First-principles data

Task: estimate the PBEsol result for a (110)-oriented film of MnFePdSi (about 8 Å thick, with Cu for the outermost Fe).
Answer: mean distance to the nearest neighbour 2.467 Å, height between the outermost atoms 6.735 Å and distance from a replaced site to the nearest atom of the rest of the film 2.495 Å

Task: estimate the r2SCAN result for fluorine at the oxygen position (FO) in BaReO<sub>3</sub> (space group Pm-3m) (1 in 24).
Answer: density of states within about 0.4 eV of the Fermi level 0.548 states/eV per atom

Q: What does MACE-MPA-0+D3(BJ) (machine-learned potential) give for a neutral arsenic-site vacancy (VAs) (6-fold site) in As<sub>2</sub>S<sub>3</sub> (space group C2/m) (30-atom cell, As-rich)?
A: The formation energy is 0.97 eV.

When ZnS (β, F-43m) is measured, the band gap is 3.6 eV (0 K).
Q: What does PBEsol+U give for 15R-ZnS (space group R3m)?
A: The theoretical widest gap near the Fermi level is 2.360 eV and the theoretical gap between filled and empty levels is 2.360 eV.

Q: What does PBEsol give for AlInS<sub>3</sub> (space group R3c)?
A: The formation energy is -0.83 eV per atom.

Task: estimate the PET-MAD-S 1.6 (machine-learned potential) result for a (010) slab of Ag<sub>2</sub>CuSn (space group P2<sub>1</sub>/m) (9.1 Å film).
Answer: surface energy 0.81 J/m²

Task: estimate the PW91 result for Nb4MnC2S4 (space group P2/m).
Answer: density of states within about 0.4 eV of the Fermi level 0.447 states/eV per atom, spin polarisation near the Fermi level -13.64 % and largest spin moment on one atom 1.542 μB

Task: estimate the LDA result for GaAlSbP (space group P3m1).
Answer: density of states within about 0.4 eV of the Fermi level 0.088 states/eV per atom

As measured, Zr3GeO8 (I-42m) has a volume of 10.91 Å³/atom (diffraction).
Q: What does MACE-MPA-0+D3(BJ) (machine-learned potential) give for Zr<sub>3</sub>GeO<sub>8</sub> (space group I-42m)?
A: The volume is 11.2 Å³ per atom.

Task: estimate the r2SCAN result for Y4In3Cu (space group Im-3m).
Answer: theoretical band gap 0.00 eV

Task: estimate the PBEsol result for a neutral Ti vacancy in ZrTiH2 (space group Pmmm) (32-atom cell).
Answer: mean outward shift of the defect site's first shell of neighbours -0.151 Å and largest shift of a host atom 0.170 Å

Q: What does PBE give for chlorine at the boron position (ClB) in AlB2-type ZrB<sub>2</sub> (space group P6/mmm) (1 in 16)?
A: The density of states within about 0.4 eV of the Fermi level is 0.269 states/eV per atom.

Q: What does GFN1-xTB (tight binding) give for AlGa2P3 (space group Cmc21)?
A: The energy of mixing from GaP and AlP in the P63mc structure is -42.12 meV/atom.

Task: estimate the PBE result for the (110) surface of half-Heusler NiMnSb (space group F-43m) (6.3 Å film).
Answer: magnetic moment 1.34 μB per atom

Task: estimate the HSE06@PBE result for a sheet of Sn2AsBr (space group Pmn21) (1 layer).
Answer: theoretical band gap 0.90 eV

Task: estimate the WC result for a (100) slab of Ge<sub>4</sub>Si (space group C2/m) (17.4 Å film, hydrogen-capped).
Answer: electron affinity 3.78 eV

Q: What does PBEsol give for a (110) slab of ZrAlC<sub>2</sub> (space group P4/mmm) (4.6 Å film)?
A: The work function is 4.21 eV.

Task: estimate the SevenNet-0 (machine-learned potential) result for BaSrHfSnO<sub>6</sub> (space group P2/m).
Answer: formation energy -2.83 eV per atom

Q: What does PBEsol give for a (10-10) slab of lithium-intercalated graphite (LiC<sub>6</sub>) (11.2 Å film)?
A: The work function is 5.56 eV.

Task: estimate the PBEsol+U result for a (11-20) slab of NbVCO (space group R3m) (9.1 Å film).
Answer: work function 3.88 eV

Task: estimate the SevenNet-0 (machine-learned potential) result for a (010) slab of CoNiGeSi (space group Pmn2<sub>1</sub>) (5.3 Å film).
Answer: surface energy 1.56 J/m²

Q: What does PBE give for a (001) slab of Ni<sub>3</sub>In<sub>2</sub>Bi<sub>2</sub> (space group C2/m) (5.2 Å film)?
A: The surface energy is 0.64 J/m².

Task: estimate the PBE result for neutral indium on the aluminum site (InAl) (6-fold site) in Sc<sub>2</sub>InAl<sub>2</sub>N<sub>5</sub> (space group Cm) (30-atom cell, from the pure elements).
Answer: formation energy 3.24 eV

Q: What does HSE06 give for Al<sub>3</sub>In<sub>5</sub>Ga<sub>2</sub>As<sub>4</sub>Sb<sub>6</sub> (space group Pm) (remark: doubtful: it includes the strain energy of another functional's geometry)?
A: The energy of mixing from In4GaAs2Sb3 and Al4GaAs2Sb3 in the Cm structure is 4.031 meV/atom.

Q: What does LDA give for Hf<sub>3</sub>VO<sub>8</sub> (space group C222) (remark: doubtful)?
A: The density of states within about 0.4 eV of the Fermi level is 0.282 states/eV per atom and the spin polarisation near the Fermi level is 96.55 %.

Task: estimate the TPSS result for HfZr<sub>2</sub>TiO<sub>8</sub> (space group I-4).
Answer: theoretical widest gap near the Fermi level 3.490 eV and theoretical gap between filled and empty levels 3.490 eV

Task: estimate the PET-OMat-S+D3(BJ) (machine-learned potential) result for the (11-20) surface of Zn2SeTe (space group R3m) (4.1 Å film).
Answer: surface energy 0.39 J/m²

Task: estimate the SevenNet-l3i5 (machine-learned potential) result for In substituting for Al in SrAlSi (space group P-6m2) (1 in 8).
Answer: substitution energy 0.40 eV

Q: What does LDA give for a (11-20) film of InBP2 (about 7 Å thick (on the ordered crystal's own axes), with As for the outermost P)?
A: The theoretical smallest direct gap is 0.826 eV.

Task: estimate the PBE+D4 result for Zn substituting for Ag (site 2 of 3) in Ag3Sb (space group Pmm2) (under -0.5% of biaxial strain in the (001) plane, 16.7% Zn).
Answer: density of states within about 0.4 eV of the Fermi level 0.278 states/eV per atom

Q: What does PBE give for B2 LiHg?
A: The density of states within about 0.4 eV of the Fermi level is 0.325 states/eV per atom.

Q: What does PBEsol give for Ta<sub>3</sub>VZr<sub>4</sub>C<sub>4</sub>N<sub>4</sub> (space group P3m1) (remark: doubtful)?
A: The magnetic moment is 0.06 μB per atom.